DFT results

| crystal | space group | system | functional | remark | result | experiment |
|---|---|---|---|---|---|---|
| tungstenite (WS₂) | P6₃/mmc, No. 194 | - | evGW@r2SCAN | - | calculated smallest valence-to-conduction band gap at the same k-point 2.456 eV | smallest direct gap 2.0 eV (300 K, A exciton transition energy, exciton binding not added) |
| WSiC₂ | P6₃mc, No. 186 | - | DFT (PBEsol) | - | lowest zone-centre optic mode frequency (negative when imaginary) 57.49 1/cm | - |
| YAl₂Ga₂N₅ | R3m, No. 160 | - | DFT-LDA | - | average volume per atom 11.9 Å^3/atom | - |
| FeAl | Imma, No. 74 | under biaxial strain of +3% in the (001) plane | r2SCAN+rVV10 | - | average volume per atom 13.2 Å^3/atom | unstrained FeAl (Pm-3m): volume 12.32 Å³/atom (diffraction) |
| ScPtRhIn | F-43m, No. 216 | - | DFT-LDA | - | E_f -0.88 eV/atom | - |
| NbWIr₂ | Pmmm, No. 47 | - | SevenNet-0 (machine-learned potential) | - | modulus of rigidity (Hill average) 35.50 GPa; VRH Young's modulus 102.1 GPa; Poisson's ratio ν_H in the Hill approximation 0.437; isotropic aggregate V_P 4.266 km/s; transverse sound velocity v_t of the polycrystalline aggregate 1.423 km/s; θ_D from elastic constants 192.7 K | - |
| GeIBr₂ | C2/m, No. 12 | - | r2SCAN+rVV10 | - | hole effective mass m_h* harmonically averaged over directions 2.183 m0 | - |
| Ta₃TiC₂ | P-3m1, No. 164 | - | optB88-vdW | doubtful: it includes the strain energy of another functional's geometry | E_f -0.66 eV/atom | - |
| chalcopyrite ZnGeP2 | I-42d | -1% biaxial strain in the (110) plane | hybrid DFT (HSE06) | - | average volume per atom 19.8 Å^3/atom | unstrained ZnGeP2 (I-42d): volume 20.05 Å³/atom (diffraction) |
| hexagonal WSi₂ | - | +1% strain applied along the [1-100] axis | DFT (r2SCAN) | without LO-TO splitting | maximum zone-center phonon frequency (no LO-TO splitting) 423 1/cm | WSi2 (I4/mmm): highest zone-centre phonon 450 cm⁻¹ (film, Raman scattering) |
| Sr₂LaTaO₆ | R-3, No. 148 | - | MACE-MPA-0 (machine-learned potential) | - | compression modulus 118 GPa | - |
| ordered KTe₀.₅Se₁.₅ | Cc, No. 9 | - | DFT (PBEsol) | - | modulus of rigidity (Hill average) 7.11 GPa; VRH Young's modulus 18.21 GPa; Poisson's ratio ν_H in the Hill approximation 0.282; isotropic aggregate V_P 2.520 km/s; transverse sound velocity v_t of the polycrystalline aggregate 1.389 km/s | - |